DFT results

| Formula | Space group | Case | Functional | Remark | Result | expt. |
|---|---|---|---|---|---|---|
| MgZnO2 | P-6m2 | -1% biaxial strain in the (0001) plane | HSE06@PBE | - | calculated band gap 3.11 eV | MgZnO2 (alloy, P63mc): band gap 4.5 eV (film) |
| scheelite SrWO<sub>4</sub> | - | - | DFT (PBE) | - | formation energy -2.67 eV atom⁻¹ | formation enthalpy -393 kcal/mol (298 K) |
| layered LiRhO2 | R-3m | - | HSE06@PBE | - | calculated smallest direct gap 3.297 eV | - |
| rock-salt MgSe | - | under 1.5 GPa | DFT (PBEsol) | - | shear modulus (VRH average) 47.15 GPa; E<sub>VRH</sub> 115.8 GPa; C<sub>11</sub> 140.9 GPa; C<sub>12</sub> 36.30 GPa; C<sub>44</sub> 44.00 GPa | - |
| fcc Cu | - | - | DFT (PBE) | - | mean atomic volume 11.9 Å^3/atom | volume 11.60 Å³/atom (diffraction) |
| alpha-quartz-type BeF<sub>2</sub> | - | - | DFT (PBEsol) | doubtful | lattice parameter a 4.744 angstrom | a = 4.75, c = 5.188 Å (quartz type) |
| In2AlN3 | I-4m2 | - | PET-OMAD-S (machine-learned potential) | - | mean atomic volume 13.7 Å^3/atom | - |
| rock-salt NaCl | Fm-3m | under 4 GPa | GW (G0W0 from PBEsol) | - | calculated smallest direct gap 8.490 eV | NaCl (Fm-3m) at ambient pressure: band gap 9.0 eV |
| c-BN | - | - | PET-MAD-S 1.6 (machine-learned potential) | - | mean atomic volume 5.9 Å^3/atom | volume 5.91 Å³/atom (diffraction) |
| kotulskite (PdTe) | P6<sub>3</sub>/mmc | [0001] axis strained uniaxially by -2.4% | PBE+SOC | - | density of states N(E) averaged over approximately E<sub>F</sub> ± 0.2 eV 0.507 states/eV per atom; mean carrier speed at the Fermi energy 5.646 10⁵ m/s | - |
| tetragonal TiH<sub>2</sub> | - | under 6 GPa | DFT-LDA | - | mean atomic volume 6.6 Å^3/atom | TiH2 (I4/mmm) at ambient pressure: volume 7.25 Å³/atom (diffraction) |
| Y<sub>2</sub>InN<sub>3</sub> | P-3m1 | - | DFT (PBEsol) | - | mean atomic volume 13.7 Å^3/atom | - |
| AlB2-type ScB<sub>2</sub> | - | - | DFT (PBEsol) | - | density of states N(E) averaged over approximately E<sub>F</sub> ± 0.2 eV 0.307 states/eV per atom; mean carrier speed at the Fermi energy 6.070 10⁵ m/s; direction-averaged Drude plasma frequency 5.686 eV; free-carrier plasma energy in the ab plane 5.818 eV; intraband plasma frequency ω<sub>p</sub> (E ∥ c) 5.412 eV; mean ρ<sub>0</sub> × λ over crystal directions 9.602 10⁻¹⁶ Ω m² | - |
| TiRhAl<sub>2</sub> | P3m1 | keeping the TiAgAl<sub>2</sub> lattice | DFT (PBEsol) | - | average nearest-neighbour interatomic distance 2.702 angstrom; average distance from the Rh site to its 12 nearest neighbors 2.763 angstrom | - |
| B2 CoGa | Pm-3m | keeping the CoAl lattice | r2SCAN meta-GGA | - | bulk modulus B 214 GPa | - |
| KI | Fm-3m | - | DFT (PBEsol) | - | mean atomic volume 42.6 Å^3/atom | volume 43.78 Å³/atom (diffraction) |